DFT results

With r2SCAN meta-GGA, we obtain for PtS4Zr (space group #10) a CBM effective mass of 0.45 m0.

Calculations on zinc silicon nitride (ZnSiN2) (space group #160) (+1.6% (0001) biaxial strain) with GW (G0W0 from PBE) yield a theoretical minimum vertical band gap of 1.563 eV.

Calculations on ZrTi4N5 (space group C2/m) with r2SCAN meta-GGA yield an electronic DOS in a window of about ±0.2 eV centered on the Fermi energy of 0.397 states/eV per atom.

With GGA-PBEsol, we obtain for ordered Cs0.5Li1.5O (space group #164) a CBM effective mass of 0.48 m0.

With r2SCAN+D3(BJ), we obtain for ordered Hf0.5Ti0.5S2 (space group #164) (ε_biax = +2% in the (0001) plane, all other strains zero) a lowest ω_opt(Γ) (< 0 if imaginary) of 26.97 1/cm.

Calculations on rubidium tetrachloroplatinate(II) (Rb2PtCl4) (space group #123) with PET-OMAD-S (machine-learned potential) yield a ΔE_f of -1.4 eV per atom.

With vdW-DF-C09, we obtain for Al3C6Zr4 (space group #194) (under an applied pressure of 2.5 GPa) an electronic DOS in a window of about ±0.4 eV centered on the Fermi energy of 0.096 states/eV per atom.

With rigid-ion Morse (force field), we obtain for ordered Mg0.375Zn0.625O (space group #156) (P3m1-type order, 25% pairs of dissimilar atoms) a mean atomic volume of 12 A^3/atom.

Calculations on Ag2AuBi2 (space group #64) (ε_biax = +2.4% in the (100) plane, all other strains zero) with r2SCAN meta-GGA (remark: doubtful) yield an electronic DOS in a window of about ±0.2 eV centered on the Fermi energy of 0.412 states/eV per atom.

With GGA-PBE, we obtain for LuNi3Sb3Y2 (space group #156) (-1% [11-20] uniaxial strain) an elastic strain energy of 0.942 meV/atom and a tension-positive uniaxial stress of -1.399 GPa.

Calculations on BiS2 (space group P-3m1) with PET-OMat-S (machine-learned potential) (remark: doubtful: it includes the strain energy of another functional's geometry) yield a ΔE_f of 0.0 eV per atom.

Calculations on wurtzite zinc monoxide (space group #186) (+1.5% [11-20] uniaxial strain) with PET-OMat-S+D3(BJ) (machine-learned potential) yield a mean atomic volume of 12 A^3/atom. Measurements on unstrained ZnO (P63mc) find a volume of 11.90 Å³/atom (293 K, diffraction).

With r2SCAN meta-GGA, we obtain for greenockite (cadmium monosulfide) (remark: without LO-TO splitting) an ω_max(Γ) of 297 1/cm. Measurements on CdS (F-43m) find a highest zone-centre phonon of 246 cm⁻¹ (film, 4.1 nm, 100 K, in situ resonant Raman).

Calculations on C15 Be2Ta with r2SCAN meta-GGA yield a cell length a of 6.508 Å, a mass density of 9.589 g/cc, a mean nearest-neighbor separation of 2.433 Å, a shortest Be–neighbor distance in the first coordination shell of 2.301 Å and a longest Be–neighbour distance in the first coordination sphere of 2.301 Å. Experiment gives Be2Ta (Fd-3m) a = 6.507 Å (C15) and a density of 8.95 g/cm³.

Calculations on yttrium(III) fluoride (YF3) (space group #221) (R32 phase prior to relaxation) with GGA-PBEsol yield a static ε_r of 6. Experiment gives YF3 (Pnma) a static permittivity of 15.8 (along c, 295 K, polarized infrared reflectance).

Calculations on FeCr2S4 (space group Fd-3m) (+2.4% uniaxial strain along [110]) with DFT-LDA yield a magnetic moment of 0.3 μB per atom. Measurements on unstrained FeCr2S4 (spinel, Fd-3m) find a saturation moment per atom of 0.214 μB.